At the HSEsol level, BaVO3 (Pm-3m) shows a calculated band gap of 0.00 eV. According to PBEsol, Hf2TaNbC4 (P4mm) has a calculated band gap of 0.00 eV. According to PW91, Sr2LaTaO6 (P4/mmm) has a calculated band gap of 0.00 eV. Experiment gives unstrained NaBr (rock-salt, Fm-3m) a band gap of 7.5 eV (approximate). According to HSE06@PBE, rock-salt NaBr (Fm-3m) (-3.6% biaxial strain in the (001) plane) has a calculated band gap of 5.48 eV. According to LDA, Ta2RuFe (P4/mmm) (on the lattice of V2RuFe) has a calculated band gap of 0.00 eV. According to HSE06, Mg2PI (P3m1) (on the lattice of Mg2PBr) has a calculated band gap of 2.95 eV. According to PBEsol, SnSi2Ge3 (P3m1) (at 2 GPa) has a calculated band gap of 0.00 eV. At the rev-vdW-DF2 level, IrCu2Al6 (I4/mmm) (at 3 GPa) shows a calculated band gap of 0.00 eV. In experiments on FeGe (hexagonal kagome (CoSn type), P6/mmm), the band gap is 0 eV (metallic, no gap). According to LDA, hexagonal FeGe (spins alternating (0001) planes) has a calculated band gap of 0.00 eV. At the r2SCAN level, TaW2MoN4 (P-3m1) (-2.4% biaxial strain in the (0001) plane) shows a calculated band gap of 0.00 eV. At the WC level, MoRe2O9 (P4/mmm) shows a calculated band gap of 0.00 eV. According to revTPSS, Nb2S3Se (P3m1) has a calculated band gap of 0.00 eV. At the GFN1-xTB (tight binding) level, Mo4SeS7 (Cm) (+0.75% biaxial strain in the (001) plane) (remark: doubtful: it relaxed to a cell whose proportions differ from the given one's by over 8%) shows a calculated band gap of 0.87 eV. According to HSE06@PBE, cubic perovskite CsPbI3 has a calculated band gap of 1.73 eV. According to PBEsol, YRu3Si2 (P6/mmm) (-3% biaxial strain in the (10-10) plane) has a calculated band gap of 0.00 eV. At the PBE level, WMo2 (C2/m) (-2% biaxial strain in the (001) plane) shows a calculated band gap of 0.00 eV.